Simulation summary

wurtzite gallium antimonide [#186] | DFT (PBEsol) (remark: doubtful) | average κ$_L$ at room temperature 24.20 W/(m K) | c-axis lattice thermal conductivity at room temperature 23.41 W/(m K) | average lattice thermal conductivity of the isotopically pure crystal at room temperature 24.73 W/(m K); vs experiment: GaSb (F-43m): thermal conductivity = 36 W/(m K) (300 K, handbook value); GaSb (zincblende, F-43m): thermal conductivity = 0.35 W/(cm K) (300 K)
Au$_2$SbSn [#166], +1.5% biaxial strain in the (11-20) plane, other dimensions held | hybrid DFT (HSE06) | computed bandgap 0.0 eV
Al7P2As3N2 [R3m] | SevenNet-l3i5 (machine-learned potential) | formation enthalpy -0.5 eV per atom
Ca$_4$ClIN$_2$ [#187] | DFT (PBEsol) (remark: without LO-TO splitting) | highest phonon wavenumber at q = 0 (without LO–TO splitting) 485 cm^-1
methane [#217], at 0.5 GPa | HSE06+D3 | mean NN distance 1.088 angstrom | shortest bond length from C to its first coordination sphere 1.088 angstrom | maximum first-shell C–neighbour separation r$_{max}$ 1.088 angstrom
Mg2C [Fm-3m] | DFT (PBEsol) | min. optical phonon freq. at Γ (imag. as negative) 373.8 cm^-1
AuCsKSb [#11] | DFT (r2SCAN) | formation enthalpy -0.6 eV per atom
C$_3$HfNbTa [#164] | DFT (PBEsol) (remark: without LO-TO splitting) | highest phonon wavenumber at q = 0 (without LO–TO splitting) 701 cm^-1